Simulation summary

When orthorhombic barium vanadium trisulfide (Cmc2_1) is calculated with DFT-r2SCAN, the volume is 23.3 Å³ per atom. Measurements on BaVS3 (Cmc21) find a volume of 21.73 Å³/atom (diffraction).
When Ti4MoCo3 (P4/mmm) is calculated with DFT-r2SCAN (remark: the magnetic order is undecided), the largest atomic moment is 1.46 μB, the magnetisation is 0.22 T, the size of the spin polarisation at Fermi level is 28 % and the lead of parallel spins over the best other order is 3 meV per magnetic atom.